First-principles data

HSE gives ScS2 in C2/m a computed direct gap E$_g$,dir of 2.667 eV. GGA-PBEsol predicts that Ni$_2$BaAs$_2$ in P$\bar{3}$m1, trigonal has a ρλ figure of merit for basal-plane transport of 12.05 10⁻¹⁶ Ω m², a c-axis resistivity–mean free path product of 16.34 10⁻¹⁶ Ω m², a Poisson's ratio (Voigt–Reuss–Hill average) of 0.313, a speed of sound (longitudinal, polycrystalline) of 4.339 km/s, a shear sound speed (polycrystalline) of 2.263 km/s and a Debye temperature Θ$_D$ from the average sound velocity of 278.1 K. As measured, Ni2BaAs2 (C2/m) has a Debye temperature of 250 K (from the low-temperature heat capacity). GGA-PBEsol predicts that LaYAl2 in Amm2 has a lowest optical phonon frequency at Γ (imaginary shown as negative) of 99.03 1/cm, a λ$_{ep}$ of 0.454 and an electron MFP at 300 K of 2.795 nm. r2SCAN+D3(BJ) predicts that TiSn$_4$S$_4$Se$_6$ in P3m1, trigonal (pressure: 2 GPa) has a relative volume change of -5.517 %. GGA-PBEsol gives Cs3LuBrCl5 in P1 a lowest optical phonon frequency at Γ (imaginary shown as negative) of 25.78 1/cm, a mean electronic dielectric constant ε$_∞$ of 2.678 and a directionally averaged long-wavelength refractive index of 1.637. HSE gives CaSrO$_4$ in C2, monoclinic ((001) plane strained biaxially by -1.5%) a computed direct gap E$_g$,dir of 5.622 eV, an E(ε) − E(0) of 3.281 meV per atom and an average in-plane stress (tensile positive) of -2.320 GPa. HSE predicts that VTi$_3$C$_3$N in R3m, rhombohedral (remark: doubtful: it includes the strain energy of another functional's geometry) has a formation energy per atom of -1.15 eV per atom. GGA-PBEsol predicts that LuLiTe$_2$ in P3m1, trigonal has a lowest optical phonon frequency at Γ (imaginary shown as negative) of 78.66 1/cm, a mean electronic dielectric constant ε$_∞$ of 7.666, a directionally averaged lattice thermal conductivity κ$_L$ at 300 K of 3.415 W/m-K, a lattice contribution to the thermal conductivity normal to the c axis at 300 K of 4.365 W/m-K, a c-axis component of the lattice thermal conductivity tensor at 300 K of 1.514 W/m-K and a lattice thermal conductivity (κ$_{xx}$ + κ$_{yy}$ + κ$_{zz}$)/3 at 300 K with one isotope per element of 3.444 W/m-K. r²SCAN predicts that PtMgBaGe$_2$ in I$\bar{4}$m2, tetragonal has a mean atomic volume of 22.2 Å^3/atom. GGA-PBEsol gives InCuSe$_2$ in P3m1, trigonal (remark: doubtful: two programs disagree under PBEsol) a c-axis component of the lattice thermal conductivity tensor at 300 K of 3.281 W/m-K. Experiment gives InCuSe2 (chalcopyrite, I-42d) a thermal conductivity of 3.7 W/(m K) (300 K). r2SCAN+D4 predicts that CsLi$_2$I$_3$ in P$\bar{4}$m2, tetragonal (pressure: 4 GPa) has a static dielectric constant of 4.9. r²SCAN predicts that CsAlSeS in Ama2 has a mean atomic volume of 36.5 Å^3/atom. GGA-PBEsol gives Sc$_2$CuO in R3m, rhombohedral ((0001) plane strained biaxially by +3%) (remark: without LO-TO splitting) an ω$_{max}$(Γ) of 342 1/cm. GGA-PBEsol gives Pt2AgGa2 in P-3m1 (remark: without LO-TO splitting) an ω$_{max}$(Γ) of 212 1/cm. HSE gives TlMgO$_6$I in P312, trigonal a mean atomic volume of 12.0 Å^3/atom. r2SCAN+rVV10 predicts that Hf2NiGa in P4/mmm has a mean atomic volume of 16.6 Å^3/atom. optB86b-vdW gives AgLiZnTe2 in P3m1 a mean atomic volume of 24.4 Å^3/atom. r2SCAN+rVV10 gives NiAsSe in Pmn21 an electronic DOS in a window of about ±0.2 eV centered on the Fermi energy of 0.544 states/eV per atom. WC gives AuNi in P4/nmm, tetragonal an electronic DOS in a window of about ±0.2 eV centered on the Fermi energy of 1.100 states/eV per atom, a ⟨v$_F$⟩ of 2.333 10⁵ m/s, a spin polarisation near the Fermi level of -63.44 % and a largest single-site spin moment (m$_{max}$) of 0.544 μ_B. GGA-PBEsol gives In$_3$ScO$_6$ in R3, rhombohedral a lowest optical phonon frequency at Γ (imaginary shown as negative) of 130.7 1/cm, a mean electronic dielectric constant ε$_∞$ of 4.886, a directionally averaged long-wavelength refractive index of 2.210 and a birefringence n$_∥$ − n$_⊥$ relative to the optic axis of -0.070. GGA-PBEsol predicts that Ag$_3$ScAs$_2$O$_8$ in C2/m, monoclinic (+2% strain applied along the [010] axis) has a mean atomic volume of 13.3 Å^3/atom. GGA-PBEsol gives Cu$_3$AgNi in R3m, rhombohedral a stiffness matrix element C13 of 104.1 GPa, a stiffness matrix element C33 of 271.6 GPa, a stiffness matrix element C44 of 48.49 GPa, a largest single-site spin moment (m$_{max}$) of 0.203 μ_B, a Poisson's ratio (Voigt–Reuss–Hill average) of 0.343 and a speed of sound (longitudinal, polycrystalline) of 5.001 km/s. PET-MAD-S 1.6 (machine-learned potential) gives Al$_3$GaAs$_3$P in Pmm2, orthorhombic a directionally averaged lattice thermal conductivity κ$_L$ at 300 K of 35.42 W/m-K and a lattice thermal conductivity (κ$_{xx}$ + κ$_{yy}$ + κ$_{zz}$)/3 at 300 K with one isotope per element of 35.80 W/m-K. r²SCAN predicts that Rb$_2$HOBr in P2$_1$/m, monoclinic has a static dielectric constant of 5.8. r²SCAN predicts that Na$_4$H$_2$O$_2$BrCl in Pm, monoclinic (-1% strain applied along the [010] axis) (remark: without LO-TO splitting) has an ω$_{max}$(Γ) of 3769 1/cm. r²SCAN gives CoFe$_4$Cr in F$\bar{4}$3m, cubic a formation energy per atom of 0.34 eV per atom. DFT-LDA gives InTe in Fm$\bar{3}$m, cubic an electronic DOS in a window of about ±0.4 eV centered on the Fermi energy of 0.428 states/eV per atom. HSE gives CsAgTe in P4/nmm a mass density of 5.619 g/cm^3, a ⟨d$_{NN}$⟩ of 3.240 Å, a lattice parameter along the a axis of 5.046 Å, a c-axis lattice parameter of 8.552 Å and a mean distance d$_{avg}$ of the 9 nearest atoms from the Cs site of 3.838 Å. GGA-PBEsol gives Ir2B3 in P63/mmc an electronic DOS in a window of about ±0.2 eV centered on the Fermi energy of 0.227 states/eV per atom. r²SCAN predicts that V$_3$Ta$_2$HfN$_6$ in P$\bar{6}$m2, hexagonal has an electronic DOS in a window of about ±0.4 eV centered on the Fermi energy of 0.338 states/eV per atom. DFT-LDA gives HfTiZr$_2$N$_4$ in P3m1, trigonal an electronic DOS in a window of about ±0.2 eV centered on the Fermi energy of 0.277 states/eV per atom. r²SCAN gives TlCs$_3$F$_4$ in R3m, rhombohedral ((0001) plane strained biaxially by +1%) a mean atomic volume of 26.6 Å^3/atom.